[DFT (PBE)] Si (I-42d), no spin: cell volume per atom = 20 A^3/atom; vs experimental value: Si (Fd-3m): volume 20.02 Å³/atom (diffraction)
[r²SCAN with spin-orbit coupling in second variation] Cl6 Cr1 W1 (No. 149): MCA constant K at the r²SCAN level = 2.57 MJ/m³, E_MAE/magnetic atom (r2SCAN) = 1.623 meV, orbital moment mL of the most magnetic atom calculated with r²SCAN = -0.018 μB
[r2SCAN meta-GGA] Ni2 S2 Sn1 (No. 60): cell volume per atom = 16 A^3/atom
[r2SCAN meta-GGA] As2 Ge1 Li3 Mn3 (No. 189): D_calc = 4.55 g/cm3, cohesive energy (E_coh) = 3.17 eV atom⁻¹, density of states at the Fermi energy = 0.26 per eV per atom